First-principles data

Crystal, Symmetry, System, Theory, Remark, Result, experiment
MgBaF4, Cmcm, -, r²SCAN, -, unit-cell edge length a 4.141 Å; length of lattice vector b 14.22 Å; cell parameter along the c axis 5.743 Å; volumetric mass density 4.666 g/cm^3; average nearest-neighbor distance 2.071 Å, "MgBaF4 (orthorhombic, Cmc21): density 4.539 g/cm³ (293 K, X-ray density)"
WSe2, P-6m2, -, HSE06+D3, -, unit-cell edge length a 3.266 Å; cell parameter along the c axis 20.29 Å; volumetric mass density 9.085 g/cm^3; average nearest-neighbor distance 2.515 Å; shortest bond length from W to its first coordination sphere 2.514 Å; longest center-to-vertex distance in the W coordination polyhedron 2.515 Å, "WSe2 (2H, P63/mmc): density 9.35 g/cm³"
Tl2PtF6, P-3m1, -, r²SCAN, -, unit-cell edge length a 5.956 Å; cell parameter along the c axis 4.733 Å; volumetric mass density 8.198 g/cm^3; average nearest-neighbor distance 2.169 Å; longest center-to-vertex distance in the Tl coordination polyhedron 3.033 Å, -
LaY2ScP4, Imma, -2.25% biaxial strain in the (001) plane, r²SCAN, -, unit-cell edge length a 7.898 Å; length of lattice vector b 11.16 Å; cell parameter along the c axis 8.196 Å; volumetric mass density 4.466 g/cm^3; average nearest-neighbor distance 2.777 Å; shortest bond length from Sc to its first coordination sphere 2.790 Å, -
NbB4, Immm, -, r²SCAN, -, unit-cell edge length a 3.026 Å; length of lattice vector b 5.121 Å; cell parameter along the c axis 5.882 Å; volumetric mass density 4.961 g/cm^3; average nearest-neighbor distance 1.903 Å, -
Co2RhSc3, I4/mmm, at 1.5 GPa, r²SCAN, -, unit-cell edge length a 4.470 Å; cell parameter along the c axis 18.96 Å; volumetric mass density 6.235 g/cm^3; average nearest-neighbor distance 2.730 Å; shortest bond length from Co to its first coordination sphere 2.719 Å; longest center-to-vertex distance in the Co coordination polyhedron 2.748 Å, -
CN2OSe2, P212121, at 4 GPa, r2SCAN+D3(BJ), -, unit-cell edge length a 4.255 Å; length of lattice vector b 8.123 Å; cell parameter along the c axis 10.53 Å; volumetric mass density 3.904 g/cm^3; average nearest-neighbor distance 1.536 Å; shortest bond length from C to its first coordination sphere 1.165 Å, -
RbYbSe2, R-3m, -1% biaxial strain in the (0001) plane, HSE, doubtful: two programs disagree under PBEsol, unit-cell edge length a 4.109 Å; cell parameter along the c axis 23.95 Å; average nearest-neighbor distance 2.974 Å; shortest bond length from Se to its first coordination sphere 2.829 Å; longest center-to-vertex distance in the Se coordination polyhedron 2.829 Å; (0001) out-of-plane strain 0.595 %, "unstrained RbYbSe2 (R-3m): a = 4.137, c = 23.643 Å (single crystal, 200 K, single-crystal X-ray diffraction)"
Se, R-3m, at 8 GPa, r2SCAN+D3(BJ), -, unit-cell edge length a 3.205 Å; cell parameter along the c axis 14.50 Å; volumetric mass density 6.101 g/cm^3; average nearest-neighbor distance 2.154 Å; shortest bond length from Se to its first coordination sphere 2.154 Å; longest center-to-vertex distance in the Se coordination polyhedron 2.154 Å, Se (phase not stated) at ambient pressure: density 4.81 g/cm³ (printed as specific gravity)
Al5Cu3NiIr, Cm, -, r²SCAN, -, unit-cell edge length a 12.08 Å; length of lattice vector b 4.038 Å; cell parameter along the c axis 6.693 Å; volumetric mass density 6.965 g/cm^3; average nearest-neighbor distance 2.455 Å; conventional-cell β 122.7 degrees, -
Nb3TaAs2N2, Cm, -, r²SCAN, -, unit-cell edge length a 11.41 Å; length of lattice vector b 3.122 Å; cell parameter along the c axis 6.564 Å; volumetric mass density 9.400 g/cm^3; average nearest-neighbor distance 2.346 Å; conventional-cell β 105.5 degrees, -
AlCoFe2C, P4/mmm, at 3 GPa, GGA-PBEsol, -, unit-cell edge length a 3.685 Å; cell parameter along the c axis 3.679 Å; volumetric mass density 6.967 g/cm^3; average nearest-neighbor distance 1.994 Å; shortest bond length from Al to its first coordination sphere 2.604 Å; longest center-to-vertex distance in the Al coordination polyhedron 2.606 Å, -
RhZnTi4, P4/nmm, -0.75% uniaxial strain along [110], r²SCAN, -, unit-cell edge length a 3.039 Å; cell parameter along the c axis 20.34 Å; volumetric mass density 6.363 g/cm^3; average nearest-neighbor distance 2.703 Å; shortest bond length from Ti to its first coordination sphere 2.668 Å; longest center-to-vertex distance in the Ti coordination polyhedron 3.524 Å, -
Mn2ThSi2, I4/mmm, spins up-up-down, GGA-PBEsol, -, unit-cell edge length a 3.950 Å; cell parameter along the c axis 10.24 Å; volumetric mass density 8.270 g/cm^3; average nearest-neighbor distance 2.496 Å, "Mn2ThSi2 (ThCu2Si2 type, I4/mmm): a = 4.019, c = 10.483 Å (293 K)"
LaGaN2, P3121, -, HSE, -, unit-cell edge length a 5.663 Å; cell parameter along the c axis 6.520 Å; volumetric mass density 6.510 g/cm^3; average nearest-neighbor distance 2.047 Å; shortest bond length from La to its first coordination sphere 2.480 Å; longest center-to-vertex distance in the La coordination polyhedron 2.505 Å, -
PdPtSe4, Pca21, -, r²SCAN, -, unit-cell edge length a 6.244 Å; length of lattice vector b 12.33 Å; cell parameter along the c axis 6.222 Å; volumetric mass density 8.561 g/cm^3; average nearest-neighbor distance 2.524 Å, -
C8H18N2S4, C2/m, -, HSE06+D3, -, unit-cell edge length a 14.42 Å; length of lattice vector b 7.380 Å; cell parameter along the c axis 6.690 Å; volumetric mass density 1.267 g/cm^3; average nearest-neighbor distance 1.183 Å; conventional-cell β 95.38 degrees, -
LiZrCoSi, F-43m, -, r²SCAN, -, unit-cell edge length a 5.941 Å; volumetric mass density 5.866 g/cm^3; average nearest-neighbor distance 2.572 Å, -
PbPdI6, R-3m, +1.5% biaxial strain in the (0001) plane, r²SCAN, -, unit-cell edge length a 12.54 Å; cell parameter along the c axis 7.701 Å; volumetric mass density 5.108 g/cm^3; average nearest-neighbor distance 2.801 Å; shortest bond length from I to its first coordination sphere 2.739 Å; longest center-to-vertex distance in the I coordination polyhedron 2.739 Å, -
δ-GaSe, P63mc, -, r2SCAN+D3(BJ), -, unit-cell edge length a 3.754 Å; cell parameter along the c axis 32.19 Å; volumetric mass density 5.027 g/cm^3; average nearest-neighbor distance 2.443 Å, "a = 3.755, c = 31.99 Å (δ, single crystal, X-ray diffraction); GaSe (hexagonal, P63/mmc): density 5.03 g/cm³"
SnCd2GeAs4, Ama2, -, r²SCAN, -, unit-cell edge length a 8.559 Å; length of lattice vector b 8.534 Å; cell parameter along the c axis 11.94 Å; volumetric mass density 5.454 g/cm^3; average nearest-neighbor distance 2.523 Å, -
Pd7Pt3Fe2, C2/m, -, GGA-PBEsol, -, unit-cell edge length a 9.442 Å; length of lattice vector b 5.448 Å; cell parameter along the c axis 6.663 Å; volumetric mass density 13.97 g/cm^3; average nearest-neighbor distance 2.684 Å; conventional-cell β 90.04 degrees, -
In4Co, Im-3m, -, r²SCAN, -, unit-cell edge length a 6.126 Å; volumetric mass density 7.485 g/cm^3; average nearest-neighbor distance 2.653 Å, -
Co6MoNb, P-6m2, -, r²SCAN, -, unit-cell edge length a 5.085 Å; cell parameter along the c axis 4.075 Å; volumetric mass density 9.874 g/cm^3; average nearest-neighbor distance 2.458 Å, -
Pd4Mo, I4/m, +1% biaxial strain in the (001) plane, r²SCAN, -, unit-cell edge length a 6.277 Å; cell parameter along the c axis 3.801 Å; volumetric mass density 11.57 g/cm^3; average nearest-neighbor distance 2.720 Å; shortest bond length from Pd to its first coordination sphere 2.719 Å; longest center-to-vertex distance in the Pd coordination polyhedron 2.884 Å, -
Ag3AuBa2Ge4, P-4m2, at 1.5 GPa, r²SCAN, -, unit-cell edge length a 4.586 Å; cell parameter along the c axis 10.71 Å; volumetric mass density 8.001 g/cm^3; average nearest-neighbor distance 2.825 Å; shortest bond length from Au to its first coordination sphere 2.660 Å; longest center-to-vertex distance in the Au coordination polyhedron 2.660 Å, -
NbCsN2, Fd-3m, -, HSE, -, unit-cell edge length a 8.858 Å; volumetric mass density 4.851 g/cm^3; average nearest-neighbor distance 2.357 Å, "a = 8.74 Å (single crystal, single-crystal X-ray diffraction)"
CsBH2F2, Imm2, -, HSE, -, unit-cell edge length a 5.000 Å; length of lattice vector b 5.714 Å; cell parameter along the c axis 7.581 Å; volumetric mass density 2.818 g/cm^3; average nearest-neighbor distance 1.614 Å, -
PuPt5, R3m, -, GGA-PBEsol, -, unit-cell edge length a 5.239 Å; cell parameter along the c axis 12.85 Å; volumetric mass density 19.88 g/cm^3; average nearest-neighbor distance 2.763 Å, -
Sr2AuZn, P21/m, -0.75% biaxial strain in the (001) plane, r²SCAN, -, unit-cell edge length a 6.249 Å; length of lattice vector b 4.487 Å; cell parameter along the c axis 9.067 Å; volumetric mass density 6.020 g/cm^3; average nearest-neighbor distance 2.984 Å; shortest bond length from Zn to its first coordination sphere 2.664 Å, -
CoAg2SiTe4, I-42m, +0.8% biaxial strain in the (001) plane, r²SCAN, -, unit-cell edge length a 6.082 Å; cell parameter along the c axis 12.72 Å; volumetric mass density 5.737 g/cm^3; average nearest-neighbor distance 2.620 Å; shortest bond length from Si to its first coordination sphere 2.562 Å; longest center-to-vertex distance in the Si coordination polyhedron 2.562 Å, -
ordered Sn0.2Ge0.8Se, Immm, +1% uniaxial strain along [001], r²SCAN, -, unit-cell edge length a 4.003 Å; length of lattice vector b 5.709 Å; cell parameter along the c axis 20.42 Å; volumetric mass density 5.723 g/cm^3; average nearest-neighbor distance 2.788 Å; shortest bond length from Se to its first coordination sphere 2.762 Å, -